Simulation summary

Q: What does r²SCAN give for Y3GeC in Pm-3m?
A: The theoretical density is 5.24 g/cc, the formation energy ΔEcp relative to the most competing phases is 49 meV per atom, the cohesive energy is 5.43 eV/atom and the density of states at the Fermi energy is 0.43 per eV per atom.

Task: estimate the r²SCAN result for AlVO₄ in P-1, triclinic.
Answer: theoretical smallest direct band-gap energy Eg,dir 3.82 eV

Task: estimate the r²SCAN+rVV10 result for Ce3TiBi5 in P63/mcm (remark: the magnetic order is undecided).
Answer: maximum magnetic moment on an individual atom 1.05 μB, magnetic polarization J 0.05 T, Fermi-level spin polarization magnitude 16 % and min(E_non-FM) − EFM -2 meV per magnetic atom

Q: What does HSE give for KCu₂VS₄ in Ama2, orthorhombic?
A: The theoretical smallest direct band-gap energy Eg,dir is 2.14 eV.

Q: What does GGA-PBEsol give for SrPt₃Ga₂ in P6/mmm, hexagonal?
A: The ωln is 10.8 meV and the product λ⟨ω²⟩ of EPC constant and mean square phonon frequency is 52 meV².

Task: estimate the at 0 K, LDA result for NaSrBiF₆ in P3, trigonal.
Answer: largest clamped electro-optic coefficient 1.51 pm/V, maximum clamped electro-optic figure of merit n³r 7.9 pm/V and maximum clamped n³r/ε (ε along the applied field) 0.25 pm/V

Q: What does HSE give for brannerite-type MgV₂O₆?
A: The theoretical smallest direct band-gap energy Eg,dir is 4.17 eV.

Task: estimate the r²SCAN result for Ba5Ca3Nb9O27 in R3 (wavelength: 633, thickness: 10).
Answer: lowest plasma energy ħω_p over all polarisations 3.67 eV, intermediate principal plasma energy normalized to the largest 1, hyperbolic bandwidth 0.00 eV and average interband ε2 from 800 to 2500 nm 1.3

Q: What does r²SCAN give for Sc3IF8 in Amm2?
A: The formation energy per atom is -3.92 eV/atom.

Task: estimate the GGA-PBE result for K₂TeCl₄ in P4/mmm, tetragonal.
Answer: formation energy per atom -1.36 eV/atom

Task: estimate the r²SCAN+D4 result for LiBiSeBr₂ in Cmc2₁, orthorhombic.
Answer: theoretical density 5.80 g/cc

Task: estimate the r²SCAN result for CsPb₂Nb₃O₁₀ in P4/mmm, tetragonal.
Answer: minimum interband spacing to the next-higher band over near-edge electron states 0.08 eV, closest approach in energy of the top valence band to the next lower band around the VBM 0.09 eV, absolute CBM offset between spin channels 0.00 eV and magnitude of the exchange splitting of the valence band edge 0.00 eV

Task: estimate the optB86b-vdW result for Sb₂OS₂ in P4/nmm, tetragonal.
Answer: magnetic moment 0.00 μ_B/atom

Task: estimate the HSE result for Tl2ICl in Fm-3m.
Answer: theoretical Eg 2.22 eV

Q: What does r²SCAN give for CuGaSnSe₄ in I-4, tetragonal?
A: The volume is 25.1 Å³ per atom.

When ZrC (Fm-3m) is measured, the volume is 12.98 Å³/atom (298 K, diffraction).
Q: What does PBEsol, at 300 K with vibrations give for rock salt ZrC in Fm-3m, cubic?
A: The atomic volume at 300 K with phonon contributions (PBEsol) is 12.83 Å³ per atom.

Q: What does r²SCAN linear response give for BaCrTe₂ in Cmcm, orthorhombic (transition: Néel)?
A: The paramagnetic Curie temperature θp from linear-response theory is -461 K, the spin-wave bandwidth (linear response) is 71 meV and the spin-wave speed c from linear-response exchange parameters is 31.5 km s⁻¹.

Task: estimate the r²SCAN+rVV10 result for ordered GeI₀.₅Cl₁.₅ in Pm, monoclinic.
Answer: volume 29.2 Å³ per atom

Q: What does a calculation of effective masses (r²SCAN on HSE06+D3's structure, without spin-orbit coupling) give for SbSCl in Pnma, orthorhombic?
A: The effective hole mass mh* along the direction of smallest mass is 0.45 mₑ, the hole effective mass in the heaviest direction is 1.17 mₑ, the splitting between the top two valence bands at the VBM is 0.72 eV, the minimum interband spacing to the next-higher band over near-edge electron states is 0.30 eV and the closest approach in energy of the top valence band to the next lower band around the VBM is 0.45 eV.

Task: estimate the r²SCAN result for CsRuHgAs in Cmce, orthorhombic.
Answer: volume 29.8 Å³ per atom

Task: estimate the r²SCAN result for CsTl₃I₄ in R-3m, rhombohedral.
Answer: formation energy per atom -1.00 eV/atom

Task: estimate the r²SCAN result for UAl3C3 in P63/mmc.
Answer: theoretical density 6.72 g/cc, formation energy ΔEcp relative to the most competing phases -50 meV per atom, cohesive energy 5.91 eV/atom and density of states at the Fermi energy 0.18 per eV per atom

Q: What does a learned potential, quasi-harmonic to first order, on a structure that the potential relaxed and DFT didn't give for Nd₂Ni₃As₄ in P-4m2, tetragonal?
A: The axial thermal expansivity (1/c)(dc/dT) at 300 K from an ML potential is 6.3 ppm/°C.

In experiments on ScAs (Fm-3m), the formation enthalpy is -268 kJ/mol (298 K, thermochemical tables).
Task: estimate the r²SCAN result for rock salt ScAs.
Answer: formation energy per atom -1.59 eV/atom